DFT results

We ran DFT-PBEsol on TlGaTe2 [I4/mcm] and found that its Voigt–Reuss–Hill shear modulus is 16.55 GPa, its Young's modulus (Voigt–Reuss–Hill average) is 41.72 GPa, its single-crystal elastic constant C11 is 43.02 GPa, its single-crystal elastic constant C12 is 19.43 GPa, its single-crystal elastic constant C13 is 17.84 GPa and its single-crystal elastic constant C33 is 70.18 GPa.

When LiBiCl4 [C2/m] is calculated with PBE+D3(BJ), the cell volume per atom is 25 Å³ per atom.

When Sb substituting for Mo in TiMoN2 [P-6m2] (25% Sb) is calculated with LDA (VWN), the electronic density of states near the Fermi level (within about 0.4 eV) is 0.425 states/eV per atom.

When the tetragonal PtNiGeSi (110) surface [P4mm] (film 9.5 angstroms in thickness) is calculated with DFT-PBE, the electronic density of states near the Fermi level (within about 0.2 eV) is 0.247 states/eV per atom.

We ran DFT-PBE on a neutral missing Ba atom in tetragonal BaZrO3 [P4/mmm] (biaxially strained by +1.5% in the (001) plane, supercell of 30 atoms, pure-element chemical potentials) and found that its formation enthalpy is 8.3 eV.

We ran PBE0@PBE on a two-dimensional crystal of monoclinic BiSbTe3 [C2/m] (1L) and found that its ionisation energy is 5.6 eV.

When the hexagonal GeHfO4 (10-10) surface [P63mc] (film 5.2 angstroms in thickness) is calculated with HSE06@PBE, the electron affinity is 4.1 eV.

We ran rev-vdW-DF2 on a two-dimensional crystal of monoclinic ordered In0.5Ga0.5S0.5Se0.5 [Cm] (2 layers thick) (remark: doubtful) and found that its electron affinity is 4.8 eV.

We ran DFT-PBEsol on a neutral missing Se atom (site 4 of 4) in orthorhombic ordered Cd0.875Hg0.125Se0.75Te0.25 [Amm2] (32-atom supercell, referenced to the pure elements) and found that its formation enthalpy is 2.7 eV.

We ran hybrid DFT (HSE06) on a sheet of BiSc3Se2Te4 and found that its calculated Eg is 1.4 eV.

When the (100) surface of ZrTiO4 [Pmn21] (5.8 Å film) is calculated with hybrid DFT (HSE06), the calculated smallest valence-to-conduction band gap at the same k-point is 5.760 eV. In experiments on bulk ZrTiO4 (alloy, Pbcn), the band gap is 3.65 eV (diffuse reflectance at room temperature).

We ran DFT (LDA) on a neutral Mo-on-W antisite in WMoSe4 [P-6m2] (under +0.75% of biaxial strain in the (0001) plane, 24-atom cell) and found that its calculated width of the largest electronic gap close to EF is 0.709 eV and its calculated gap between the highest occupied and lowest unoccupied levels is 0.709 eV. As measured, Mo0.5W0.5Se2 (monolayer, P63/mmc) has an optical gap of 1.57 eV (monolayer, 300 K, photoluminescence).